Computed values

When HfCo7 in P-6m2 is calculated with r2SCAN (remark: without LO-TO splitting), the top zone-centre optical mode is 262 1/cm.
We ran PET-OMAD-S (machine-learned potential) on Bi1 K2 S4 Y1 in P2/m (remark: without LO-TO splitting) and found that its top zone-centre optical mode is 258 1/cm.
We ran SevenNet-l3i5 (machine-learned potential) on Co2 Nb3 Pd1 Si3 in P3m1 (remark: without LO-TO splitting) and found that its top zone-centre optical mode is 353 1/cm.
When Bi6 Ge1 Te10 in R-3m is calculated with PET-MAD-S 1.6+D3(BJ) (machine-learned potential) (remark: without LO-TO splitting), the top zone-centre optical mode is 158 1/cm.
We ran PBEsol on Ti3Cu2In3 in P-62m (remark: without LO-TO splitting) and found that its top zone-centre optical mode is 237 1/cm.
When Co1 Hf5 Os4 in P4/mmm is calculated with MACE-MPA-0 (machine-learned potential) (remark: without LO-TO splitting), the top zone-centre optical mode is 196 1/cm.
When CsCl-type MnRh is calculated with PBEsol (remark: without LO-TO splitting), the top zone-centre optical mode is 233 1/cm.
We ran MACE-MPA-0 (machine-learned potential) on Cr3 N4 Nb4 W1 in Amm2 (remark: without LO-TO splitting) and found that its top zone-centre optical mode is 570 1/cm.
We ran CHGNet 0.3.0 (machine-learned potential) on InNi7O12 in Im-3 (remark: without LO-TO splitting) and found that its top zone-centre optical mode is 492 1/cm.
We ran HISS on In1 Sb2 Sn1 in P4/mmm (remark: without LO-TO splitting) and found that its top zone-centre optical mode is 124 1/cm.
When Cr1 Mn1 W2 in Fm-3m is calculated with MACE-MPA-0 (machine-learned potential) (remark: without LO-TO splitting), the top zone-centre optical mode is 275 1/cm.
We ran r2SCAN+D3(BJ) on CH7Ga3O in P-1 (pressurized to 1.5 GPa) (remark: without LO-TO splitting) and found that its top zone-centre optical mode is 2167 1/cm.
We ran HSE12s on Eu2 Ge1 Sn1 Zn2 in P-6m2 (remark: doubtful: it relaxed to a cell whose proportions differ from the given one's by over 8%; without LO-TO splitting) and found that its top zone-centre optical mode is 212 1/cm.
When C13H16Ru in P-1 (pressurized to 8 GPa) is calculated with HSE06+D3(BJ) (remark: without LO-TO splitting), the top zone-centre optical mode is 3313 1/cm.
We ran PET-MAD-S 1.6 (machine-learned potential) on As3 P2 Sb1 Sc3 Ti3 in Cm (remark: without LO-TO splitting) and found that its top zone-centre optical mode is 343 1/cm.
We ran r2SCAN on B2 MgY in Pm-3m (remark: without LO-TO splitting) and found that its top zone-centre optical mode is 230 1/cm.
We ran PET-MAD-S 1.6 (machine-learned potential) on Al1 Cd2 N1 S2 in Cmc21 (remark: without LO-TO splitting) and found that its top zone-centre optical mode is 822 1/cm.
We ran PBEsol on Au1 In1 Pd4 in C2/m (remark: without LO-TO splitting) and found that its top zone-centre optical mode is 202 1/cm.
When Sn2Si5 in R3m is calculated with PET-OMat-S (machine-learned potential) (remark: without LO-TO splitting), the top zone-centre optical mode is 468 1/cm.
When Co9 Fe1 Ti2 in P4/mmm is calculated with EAM (force field) (remark: without LO-TO splitting), the top zone-centre optical mode is 327 1/cm.
When Co4Cu5 in I4/mmm is calculated with MACE-MPA-0 (machine-learned potential) (remark: without LO-TO splitting), the top zone-centre optical mode is 216 1/cm.
When niningerite (MgS) is calculated with PBEsol (remark: without LO-TO splitting), the top zone-centre optical mode is 244 1/cm. As measured, MgS (Fm-3m) has a highest zone-centre phonon of 240 cm⁻¹ (infrared spectroscopy).
We ran PET-OMAD-S (machine-learned potential) on ZnAl3AsTe4 in P1 (remark: without LO-TO splitting) and found that its top zone-centre optical mode is 355 1/cm.
When Ce2NOCl in P3m1 is calculated with PBEsol (remark: without LO-TO splitting), the top zone-centre optical mode is 429 1/cm.